Simulation summary

Fe3Sn [#194] | WC | mean atomic volume: 13.3 Å3/atom; vs measured: volume = 13.98 Å³/atom (diffraction)
6R-TaSe2, under biaxial strain of +0.5% in the (0001) plane | r2SCAN+D3(BJ) | out-of-plane strain normal to (0001): -0.203 %